Calculations on ordered Ga0.4In0.6N (C2/m, No. 12) with r2SCAN yield a V/N of 11.4 A^3/atom.
With r2SCAN, we obtain for C14H18Br2At2N2 (P-1) (remark: doubtful) a V/N of 13.3 A^3/atom.
With HSE06, we obtain for BaKMo6Se6 (P-6, No. 174) a V/N of 22.8 A^3/atom.
Calculations on NbSi8Ta6Zr3 (P1, No. 1) with MACE-MPA-0 (machine-learned potential) yield a V/N of 16.6 A^3/atom.
Calculations on Br5ClCs2Ti (I4mm, No. 107) with PET-OMat-S (machine-learned potential) yield a V/N of 37.1 A^3/atom.
With HSE06, we obtain for Au5Cu5Sn2 (P2, No. 3) (at a pressure of 2.5 GPa) a V/N of 15.7 A^3/atom.
Calculations on SiAs (R3m) with LDA yield a V/N of 21.6 A^3/atom.
Calculations on Ta7V (R-3m) with optB88-vdW yield a V/N of 17.6 A^3/atom.
With PET-MAD-S 1.6 (machine-learned potential), we obtain for LuN2Y (P-3m1, No. 164) ((0001) plane strained biaxially by +1.2%) a V/N of 14.2 A^3/atom.
Calculations on S2Se2SnTi (C2/m, No. 12) with r2SCAN+rVV10 yield a V/N of 22.8 A^3/atom.
Calculations on Sr6AgIn (I4/mmm) (-0.75% uniaxial strain along [110]) with MACE-MPA-0 (machine-learned potential) yield a V/N of 43.3 A^3/atom.
With TPSS, we obtain for hexagonal B2Hf (+1% axial strain in the [0001] direction) a V/N of 9.9 A^3/atom. Experimentally, unstrained B2Hf (P6/mmm) has a volume of 9.90 Å³/atom (diffraction).
Calculations on F3In2P3Sc2 (C2, No. 5) (-1.5% axial strain in the [010] direction) with PET-MAD-S 1.6 (machine-learned potential) yield a V/N of 20.4 A^3/atom.
Calculations on MgO5V2 (Cmcm, No. 63) (at a pressure of 3 GPa) with SevenNet-l3i5 (machine-learned potential) yield a V/N of 12.8 A^3/atom.
With PBEsol, we obtain for CoFe2Ni3Pt2 (Pmmm, No. 47) (at a pressure of 8 GPa) a V/N of 11.6 A^3/atom.
Calculations on Bi2HfO6Pb (R3, No. 146) with AM05 yield a V/N of 16.0 A^3/atom.
With r2SCAN, we obtain for Fe2Pb3Rh8SnZn2 (I4/mmm, No. 139) (-0.8% axial strain in the [001] direction) a V/N of 15.5 A^3/atom.
With optPBE-vdW, we obtain for CuPPd5 (P4/mmm, No. 123) a V/N of 15.1 A^3/atom.
With PBEsol, we obtain for Na2ScSe4Ti (P2/m, No. 10) a V/N of 21.5 A^3/atom.
With PBEsol, we obtain for PdSn3 (Cmce, No. 64) ((100) plane strained biaxially by +2%) a V/N of 22.9 A^3/atom. Experiment gives unstrained PdSn3 (Cmce) a volume of 22.45 Å³/atom (diffraction).
With HSE06, we obtain for AuF6V (R-3, No. 148) a V/N of 16.2 A^3/atom.
Calculations on ordered LiSn0.5Ge0.5O2 (Cm, No. 8) with PBEsol yield a V/N of 12.0 A^3/atom.
With PBEsol, we obtain for IPbSbSe2 (C2/m, No. 12) (at a pressure of 4.5 GPa) a V/N of 28.3 A^3/atom.
Calculations on BaSrCrNbO6 (F-43m) (spins alternating (111) planes) with r2SCAN yield a V/N of 12.7 A^3/atom.